Computed values

Task: estimate the PBEsol result for a 2D slab of PtTaVS$_{6}$.
Answer: density of electronic states g(E) within roughly 0.2 eV on either side of the Fermi level 0.535 states/eV per atom, spin polarization near the Fermi level 97.76 % and max. atomic spin moment m$_{s}$ 1.473 Bohr magnetons

Task: estimate the PBEsol result for Au$_{3}$InBi (P2/m, No. 10) (under biaxial strain of -3% in the (001) plane) (remark: doubtful: the k-mesh, or the interpolation on it, may be too coarse).
Answer: density of electronic states g(E) within roughly 0.2 eV on either side of the Fermi level 0.334 states/eV per atom

Q: What does PBEsol give for γ-titanium aluminide?
A: The density of electronic states g(E) within roughly 0.2 eV on either side of the Fermi level is 0.907 states/eV per atom, the average Fermi velocity is 3.697 10⁵ m/s, the isotropic shear modulus μ (Hill approximation) is 72.20 GPa, the E$_{VRH}$ is 180.5 GPa, the single-crystal elastic constant C11 is 207.8 GPa and the single-crystal elastic constant C12 is 63.68 GPa.
As measured, TiAl (γ, P4/mmm) has a shear modulus of 75.7 GPa (298 K) and a Young's modulus of 175 GPa.

Task: estimate the WC result for Ru$_{2}$PtNiSi$_{4}$ (Pm, No. 6).
Answer: density of electronic states g(E) within roughly 0.2 eV on either side of the Fermi level 0.273 states/eV per atom

Q: What does LDA give for PbGeO3 (Pm-3m) (remark: doubtful)?
A: The density of electronic states g(E) within roughly 0.2 eV on either side of the Fermi level is 0.015 states/eV per atom.

Task: estimate the r²SCAN+SOC result for tantalum phosphide (TaP) (P$\bar{6}$2m, No. 189).
Answer: density of electronic states g(E) within roughly 0.2 eV on either side of the Fermi level 0.319 states/eV per atom

Task: estimate the PBEsol result for TaSi$_{4}$C$_{5}$ (R3m, No. 160).
Answer: density of electronic states g(E) within roughly 0.2 eV on either side of the Fermi level 0.284 states/eV per atom

Q: What does PBEsol give for YCo$_{5}$ (P6/mmm, No. 191)?
A: The density of electronic states g(E) within roughly 0.2 eV on either side of the Fermi level is 1.583 states/eV per atom, the spin polarization near the Fermi level is -76.00 % and the max. atomic spin moment m$_{s}$ is 1.455 Bohr magnetons.
As measured, YCo5 (P6/mmm) has an ordered moment of 1.77 μB (for Co, polarized neutron diffraction).